{"formula": "β-Sn3N4", "sg": "P63/m", "xc": "GGA-PBE", "mean atomic volume [Å³ per atom]": 17}
{"formula": "CrSi2-type tantalum digermanide", "case": "+1.5% [0001] uniaxial strain", "xc": "GGA-PBEsol", "calculated band-gap energy [eV]": 0.0, "measured": "unstrained TaGe2 (C40, P6222): band gap 0 eV (a metal, no gap)"}
{"formula": "CoGa3", "sg": "P42/mnm", "case": "-1% uniaxial strain along [001]", "xc": "GGA-PBE", "remark": "doubtful: the average over energy may be far from the value at the Fermi level itself, and can even change the other way", "average DOS within approximately ±0.4 eV of the Fermi level [states/eV per atom]": 0.380}
{"formula": "cubic pyrochlore scandium pyrogermanate", "case": "ε_biax = +1.6% in the (111) plane", "xc": "MACE-MPA-0 (machine-learned potential)", "elastic strain energy [meV atom⁻¹]": 5.358, "mean in-plane stress (negative in compression) [GPa]": 5.054}
{"formula": "trigonal PbTi2SiO8", "sg": "P3m1, trigonal", "xc": "rVV10", "remark": "doubtful", "hole eff. mass (directional harmonic avg.) [m₀]": 4.702}
{"formula": "rhombohedral SnPbSe2", "sg": "R-3m, rhombohedral", "case": "ε_biax = -3.6% in the (10-10) plane", "xc": "HSEsol", "remark": "doubtful: the step to a band edge, which was taken from another method's bands, may not hold here", "calculated band-gap energy [eV]": 0.0}
{"formula": "tetragonal CsRbMgSe2", "sg": "P-4m2, tetragonal", "xc": "GGA-PBEsol", "mass per unit volume [g/cm3]": 3.852, "mean nearest-neighbour distance [Å]": 3.007, "unit-cell parameter a [Å]": 4.914, "unit-cell edge length c [Å]": 7.153, "mean distance d_avg of the 8 nearest atoms from the Rb site [Å]": 3.423}
{"formula": "trigonal InAl2P2Sb", "sg": "P3m1, trigonal", "xc": "HSE", "calculated band-gap energy [eV]": 1.3}
{"formula": "hexagonal Sc2Cd2CP2", "sg": "P-6m2, hexagonal", "xc": "PET-OMAD-S (machine-learned potential)", "ΔHf [eV per atom]": -0.3}
{"formula": "trigonal Si7C", "sg": "P3m1, trigonal", "xc": "Tersoff (force field)", "mean atomic volume [Å³ per atom]": 17}
{"formula": "tetragonal CdSnO2", "sg": "P4/nmm, tetragonal", "xc": "MACE-MPA-0+D3(BJ) (machine-learned potential)", "mean atomic volume [Å³ per atom]": 16}
{"formula": "rhombohedral TiHfCN", "sg": "R-3m, rhombohedral", "xc": "GGA-PBEsol", "mean atomic volume [Å³ per atom]": 11}
{"formula": "Ru3Ag", "sg": "Immm", "xc": "r2SCAN+rVV10", "remark": "doubtful: it includes the strain energy of another functional's geometry", "ΔHf [eV per atom]": 0.6}
{"formula": "PbSrHf2O6", "sg": "Amm2", "xc": "MACE-MPA-0 (machine-learned potential)", "mean atomic volume [Å³ per atom]": 14}
{"formula": "Ta3VO10", "sg": "Amm2", "case": "+4.5% shear strain between [001] and [100]", "xc": "GGA-PBE", "remark": "doubtful", "hole eff. mass (directional harmonic avg.) [m₀]": 8.296}
{"formula": "ordered HfS0.5Se1.5", "case": "2D sheet", "xc": "PBE+SOC", "E_vac − E_VBM [eV]": 5.4}
{"formula": "cubic CsPbBr3", "sg": "Pm-3m", "xc": "GGA-PBE", "B0 [GPa]": 19, "measured": "CsPbBr3 (Pnma): bulk modulus 15.5 GPa"}
{"formula": "monoclinic Os3NiSb3As5", "sg": "Pm, monoclinic", "case": "ε_biax = -3% in the (001) plane", "xc": "GGA-PBE", "unit-cell parameter a [Å]": 5.451, "unit-cell parameter b [Å]": 3.076, "unit-cell edge length c [Å]": 13.01, "mass per unit volume [g/cm3]": 10.43, "mean nearest-neighbour distance [Å]": 2.487, "smallest first-neighbour distance of arsenic [Å]": 2.392}
{"formula": "trigonal CdZn2S2Se", "sg": "P3m1, trigonal", "xc": "MACE-MPA-0+D3(BJ) (machine-learned potential)", "mean atomic volume [Å³ per atom]": 22}
{"formula": "titanium dioxide-II", "sg": "Pbcn, orthorhombic", "case": "-0.8% [001] uniaxial strain", "xc": "Buckingham (force field)", "mean atomic volume [Å³ per atom]": 10, "measured": "unstrained TiO2 (P42/mnm): volume 10.41 Å³/atom (diffraction)"}
{"formula": "FeCo9", "sg": "P-6m2", "xc": "SevenNet-0 (machine-learned potential)", "minimum optical phonon frequency ω_min at the Γ point (imaginary modes negative) [cm⁻¹]": 43.82}
{"formula": "ZnSiN2", "sg": "P3m1", "case": "-1% uniaxial strain along [0001]", "xc": "GLLB-SC", "calculated band-gap energy [eV]": 2.0}
{"formula": "wurtzite AlAs", "sg": "P63mc", "case": "-0.75% uniaxial strain along [1-100]", "xc": "HSE", "calculated band-gap energy [eV]": 2.3, "measured": "unstrained AlAs (F-43m): band gap 2.17 eV (300 K, indirect)"}
{"formula": "HfZrO4", "sg": "Pc", "case": "-2.4% biaxial strain in the (001) plane", "xc": "GGA-PBEsol", "remark": "without LO-TO splitting", "highest Γ-point phonon frequency [cm⁻¹]": 744}